First-principles data

## tetragonal HfPd2In (space group P4/mmm)
MACE-MPA-0 (machine-learned potential) results
elastic constant C44: 34.70 GPa
Poisson's ratio (Hill average): 0.330
longitudinal speed of sound in a polycrystal: 3.544 km/s
transverse speed of sound in a polycrystal: 1.784 km/s
elastic Debye temperature: 225.0 K
experiment: HfPd2In (Heusler, Fm-3m): Debye temperature 243 K (ceramic, calorimetric, specific heat)

## monoclinic RbAg2AuS2 (space group C2/c)
r²SCAN results
mean electron mass: 0.43 electron masses

## zircon-type HfSiO4, uniaxial strain ε = -1.5% along [110]
PBEsol results
calculated smallest direct gap: 5.777 eV

## cubic Hf4Se (space group Pm-3m)
r²SCAN+rVV10 results
volume: 23.3 Å³ per atom